Simulation summary

Q: What does r2SCAN meta-GGA give for Hf<sub>3</sub>ZrO<sub>8</sub> in P-43m?
A: The electron band mass is 1.05 mₑ.

Task: estimate the HSE06 hybrid DFT result for Ba2RuN2 in I4/mmm.
Answer: theoretical E<sub>g</sub>^dir 0.396 eV

Task: estimate the DFT (PBEsol) result for BaSr2O3 in P-3m1.
Answer: volume per atom 18.0 Å³ per atom

Q: What does PBEsol+DMFT give for cobalt zirconium hexafluoride (CoZrF<sub>6</sub>) in R-3?
A: The maximum long-time d-shell magnetic moment in the paramagnetic phase is 2.922 μ_B and the largest unscreened (instantaneous) d-shell local moment is 2.936 μ_B.

Task: estimate the DFT (PBEsol) result for KGaSiSeS3 in P1.
Answer: Hill shear modulus 8.91 GPa, VRH-averaged elastic modulus E 23.76 GPa, ν<sub>VRH</sub> 0.334, polycrystalline longitudinal sound velocity 3.585 km s⁻¹ and S-wave velocity of the polycrystalline material 1.790 km s⁻¹

Q: What does BEEF-vdW give for InGa2Te2 in Cm?
A: The theoretical E<sub>g</sub> is 0.00 eV.

Task: estimate the DFT (PBEsol) result for 9R-BaRuO3 in R-3m (+1.6% uniaxial strain along [0001], other dimensions held).
Answer: softest optical mode frequency at q = 0 (negative if unstable) 46.13 1/cm

Q: What does DFT (PBEsol) give for Al<sub>2</sub>NP in P3m1 (at 7.5 gigapascals) (remark: without LO-TO splitting)?
A: The highest phonon wavenumber at q = 0 (without LO–TO splitting) is 680 1/cm.

Q: What does r2SCAN meta-GGA give for ZrNi<sub>6</sub>Al in P4/mmm?
A: The ΔH<sub>f</sub> is -0.42 eV/atom.

Task: estimate the SevenNet-l3i5 (machine-learned potential) result for Ru2NiAl3 in Cmmm.
Answer: softest optical mode frequency at q = 0 (negative if unstable) 101.5 1/cm

Task: estimate the DFT-LDA result for Cr2MoVN4 in P3m1 (+2.4% biaxial strain in the (0001) plane).
Answer: electronic DOS in a window of about ±0.2 eV centered on the Fermi energy 0.559 states/eV per atom, energy difference ΔE with respect to the unstrained lattice 21.59 meV atom⁻¹ and average in-plane stress (σ<sub>xx</sub> + σ<sub>yy</sub>)/2 (tensile > 0) 16.93 GPa

Task: estimate the r2SCAN meta-GGA result for MgZn5Te6 in P3m1 (+0.8% biaxial strain in the (10-10) plane) (remark: without LO-TO splitting).
Answer: highest phonon wavenumber at q = 0 (without LO–TO splitting) 284 1/cm

Q: What does HISS+SOC give for scheelite lanthanum orthoniobate (uniaxially strained by +1.5% along [001])?
A: The theoretical E<sub>g</sub> is 6.59 eV.
When LaNbO4 (C2/c) is measured, the optical gap is 4.35 eV (from a fit that allows for excitons, at an unstated temperature, by diffuse reflectance, on a powder).

Task: estimate the HSE06+D3(BJ) result for C2F6O3 in P-1 (at 4.5 GPa) (remark: without LO-TO splitting).
Answer: highest phonon wavenumber at q = 0 (without LO–TO splitting) 1347 1/cm

Task: estimate the r2SCAN meta-GGA result for LiGaSSe in I212121.
Answer: softest optical mode frequency at q = 0 (negative if unstable) 90.69 1/cm

Task: estimate the PET-MAD-S 1.6+D3(BJ) (machine-learned potential) result for VNIF3 in P-1.
Answer: softest optical mode frequency at q = 0 (negative if unstable) 49.07 1/cm

Task: estimate the DFT (PBEsol) result for CsZnP in P-6m2.
Answer: softest optical mode frequency at q = 0 (negative if unstable) 68.09 1/cm

Task: estimate the WC result for GdSH in P6<sub>3</sub>/mmc.
Answer: orientationally averaged effective hole mass (harmonic average) 0.151 mₑ and largest on-site spin moment 6.945 μ_B

Q: What does MACE-MPA-0 (machine-learned potential) give for GeSi<sub>5</sub>C<sub>2</sub> in P3m1?
A: The softest optical mode frequency at q = 0 (negative if unstable) is 79.01 1/cm.

Q: What does rev-vdW-DF2 give for CuGa<sub>3</sub>Sb<sub>2</sub>Te<sub>2</sub> in P-4m2?
A: The volume per atom is 29.4 Å³ per atom.

Task: estimate the DFT (PBEsol) result for Mg3CdRh4Ge2 in Cm (remark: doubtful: the cell and its end members may not have kept one structure).
Answer: Mg<sub>2</sub>Rh<sub>2</sub>Ge–Cd<sub>2</sub>Rh<sub>2</sub>Ge mixing energy (Immm endmembers as reference) -2.592 meV atom⁻¹

Q: What does r²SCAN+SOC give for NiSn in P6/mmm?
A: The volume per atom is 17.0 Å³ per atom.
In experiments on NiSn (P63/mmc), the volume is 18.18 Å³/atom (diffraction).

Task: estimate the MACE-MPA-0 (machine-learned potential) result for Ag<sub>2</sub>CdGeTeSe<sub>3</sub> in Cm.
Answer: ΔH<sub>f</sub> -0.29 eV/atom

Q: What does DFT (PBEsol) give for Sc<sub>2</sub>GaAl<sub>3</sub>P<sub>6</sub> in P31m?
A: The orientationally averaged effective hole mass (harmonic average) is 3.276 mₑ, the Hill shear modulus is 21.52 GPa, the VRH-averaged elastic modulus E is 59.06 GPa, the elastic modulus C<sub>11</sub> is 109.6 GPa, the elastic modulus C<sub>12</sub> is 63.26 GPa and the elastic modulus C<sub>13</sub> is 61.40 GPa.